DFT results

Crystal & Symmetry & System & measured & Functional & Result \\
\hline
tin(IV) sulfate & P2$_{1}$/c & - & - & r2SCAN & mean atomic volume 13 Å³ per atom \\
SrNiIr & Imma & - & - & r2SCAN & local magnetic moment on Ni 0.30 μ_B; local magnetic moment on Ir 0.08 μ_B \\
Ti$_{3}$Rh$_{12}$Sn & P4/mmm & Mössbauer signal from 119Sn nuclei & - & r2SCAN & Sn isomer shift relative to CaSnO$_{3}$ or SnO$_{2}$ 1.49 mm/s; quadrupolar splitting for Sn -0.25 mm/s; Sn-site V$_{zz}$ 3.06 ×10²¹ V/m²; Sn quadrupolar asymmetry parameter η$_{Q}$ 0.00 \\
CsKHg2Sb2 & P-3m1 & - & - & r²SCAN+rVV10 & ΔE$_{f}$ -0.5 eV per atom \\
TbCu2Si2 & I4/mmm & - & - & r2SCAN & first-neighbor distance r(Si–Si) 2.35 angstrom; shortest Cu–Si bond length 2.37 angstrom; shortest Tb–Si bond length 3.04 angstrom \\
BaMg$_{4}$Au$_{4}$ & P4$_{2}$/nmc & - & - & r2SCAN & mean atomic volume 23 Å³ per atom \\
K7BaLu2B15O30 & R32 & - & volume = 13.82 Å³/atom (296 K, diffraction) & r2SCAN & mean atomic volume 14 Å³ per atom \\
CaPb$_{2}$As$_{2}$ & R$\bar{3}$m & - & - & r²SCAN+rVV10 & solar-weighted absorptance of an optically thick sample 57 %; daylight transmittance of a 10 nm film 27 %; width of the energy range where the principal components of Re ε differ in sign 0.00 eV; average interband ε₂ between 800 and 2500 nm 3.3 \\